Q: What does DFT (r2SCAN) give for delafossite-type CuTaN<sub>2</sub> (+2.4% (0001) biaxial strain, out-of-plane dimension fixed)?
A: The computed E<sub>g</sub> is 0.8 eV.
Measurements on unstrained CuTaN2 (R-3m) find an optical gap of 1.5 eV (powder, diffuse reflectance).

Task: estimate the DFT-PBE result for zinc-blende CdTe (F-43m) (+1% uniaxial strain along [001]) (remark: without LO-TO splitting).
Answer: highest-frequency Γ mode without LO–TO splitting 145 1/cm
When unstrained CdTe (F-43m) is measured, the highest zone-centre phonon is 141 cm⁻¹ (Raman scattering).

Q: What does PBE+D3(BJ) give for ZnSe (P6222) (remark: without LO-TO splitting)?
A: The highest-frequency Γ mode without LO–TO splitting is 240 1/cm.
In experiments on ZnSe (zincblende, F-43m), the highest zone-centre phonon is 207 cm⁻¹ (Raman scattering).

Q: What does DFT (r2SCAN) give for ordered In<sub>0.5</sub>Al<sub>0.5</sub>As<sub>0.25</sub>Sb<sub>0.75</sub> (Imm2) (pressure: 2 GPa)?
A: The largest Sb–ligand distance in the first coordination shell is 3.019 Å and the volume strain ε<sub>V</sub> is -3.556 %.

Task: estimate the DFT-PBE result for ordered Mg<sub>0.75</sub>Zn<sub>0.25</sub>O (Cmmm) (remark: doubtful).
Answer: direction-averaged hole mass m<sub>h</sub> (harmonic mean) 1.512 m₀

Q: What does SevenNet-0 (machine-learned potential) give for rh-In<sub>2</sub>O<sub>3</sub> (+0.5% isotropic strain within the (10-10) plane)?
A: The E(ε) − E(0) is 0.408 meV/atom and the half-trace of the in-plane stress tensor (compression negative) is 0.984 GPa.

Q: What does r2SCAN0 give for PbZnS<sub>2</sub> (lead zinc sulfide) (R-3m) (remark: doubtful: the step to a band edge, which was taken from another method's bands, may not hold here)?
A: The computed smallest direct gap is 2.359 eV.

Q: What does PW91 give for ordered SnZr<sub>0.5</sub>Ti<sub>0.5</sub>O<sub>3</sub> (Amm2) (remark: doubtful: it includes the strain energy of another functional's geometry)?
A: The heat of formation is -2.4 eV per atom.

Q: What does DFT-PBEsol give for the Ni-Pt compound NiPt (P-6m2) (under uniaxial strain of +2.4% in the [0001] direction)?
A: The cell volume per atom is 13 Å³ per atom.

Task: estimate the PET-OMAD-S (machine-learned potential) result for ordered In<sub>0.5</sub>Al<sub>0.5</sub>AsN<sub>2</sub> (P3m1).
Answer: heat of formation 0.2 eV per atom

Q: What does SevenNet-l3i5 (machine-learned potential) give for Cu<sub>6</sub>SbSn (P4/mmm)?
A: The C<sub>44</sub> is 13.67 GPa, the Voigt-Reuss-Hill Poisson ratio ν<sub>VRH</sub> is 0.422, the longitudinal acoustic velocity (polycrystalline average) is 4.008 km/s, the polycrystalline transverse sound velocity is 1.468 km/s and the Debye temperature Θ<sub>D</sub> from the average sound velocity is 203.0 K.

Q: What does DFT-PBEsol give for the Ir-Cu compound IrCu<sub>2</sub> (I4/mmm)?
A: The lowest zone-center optical phonon frequency (negative if imaginary) is 129.8 1/cm.

Q: What does DFT (LDA) give for beta-FeSe (P4/nmm) (remark: not the ground state; doubtful)?
A: The cell volume per atom is 17 Å³ per atom.
In the lab, it shows a volume of 19.68 Å³/atom (293 K, diffraction).

Task: estimate the PBE+U result for ordered Ba<sub>0.5</sub>Sr<sub>0.5</sub>HfO<sub>3</sub> (I-42m) (remark: doubtful).
Answer: direction-averaged hole mass m<sub>h</sub> (harmonic mean) 2.286 m₀

Task: estimate the DFT-PBEsol result for LaSc<sub>2</sub>S<sub>4</sub>I (P4/mmm).
Answer: effective mass of electrons 0.76 m₀

Q: What does PET-OMat-S+D3(BJ) (machine-learned potential) give for ZnO (zinc oxide) (F-43m)?
A: The cell volume per atom is 12 Å³ per atom.
Experiment gives ZnO (P63mc) a volume of 11.90 Å³/atom (293 K, diffraction).

Task: estimate the DFT-PBEsol result for YErV<sub>2</sub>O<sub>8</sub> (yttrium erbium vanadium oxide) (I-4) (-1.5% isotropic strain within the (001) plane).
Answer: maximum atom-resolved spin moment 2.873 μ_B, E(ε) − E(0) 4.950 meV/atom and half-trace of the in-plane stress tensor (compression negative) -4.418 GPa

Task: estimate the DFT-PBEsol result for ordered Sc<sub>0.25</sub>Ga<sub>0.25</sub>Al<sub>0.5</sub>N (P-42m) (+1.6% isotropic strain within the (001) plane).
Answer: low-frequency dielectric constant 11

Q: What does DFT-PBEsol give for WMoO4 (Cmmm) (at 8 GPa) (remark: doubtful)?
A: The unit-cell parameter b is 6.928 Å.

Q: What does MACE-MPA-0 (machine-learned potential) give for MoReS<sub>3</sub>Se (P3m1) (remark: doubtful: it includes the strain energy of another functional's geometry)?
A: The heat of formation is -0.5 eV per atom.

Q: What does PBE+D3(BJ) give for ordered WSe<sub>1.5</sub>Te<sub>0.5</sub> (Imm2) (-1% isotropic strain within the (010) plane)?
A: The cell volume per atom is 21 Å³ per atom.

Q: What does r2SCAN+rVV10 give for WCl<sub>6</sub> (tungsten chloride) (Im-3m) (+0.5% isotropic strain within the (001) plane)?
A: The computed smallest direct gap is 2.285 eV.

Q: What does DFT-PBEsol give for ordered Mg<sub>2</sub>Cd<sub>0.5</sub>Zn<sub>0.5</sub>As<sub>2</sub> (Pm)?
A: The computed smallest direct gap is 0.496 eV.

Task: estimate the r2SCAN+rVV10 result for HfZrSnO6 (hafnium zirconium tin oxide) (P3m1, trigonal).
Answer: direction-averaged hole mass m<sub>h</sub> (harmonic mean) 0.962 m₀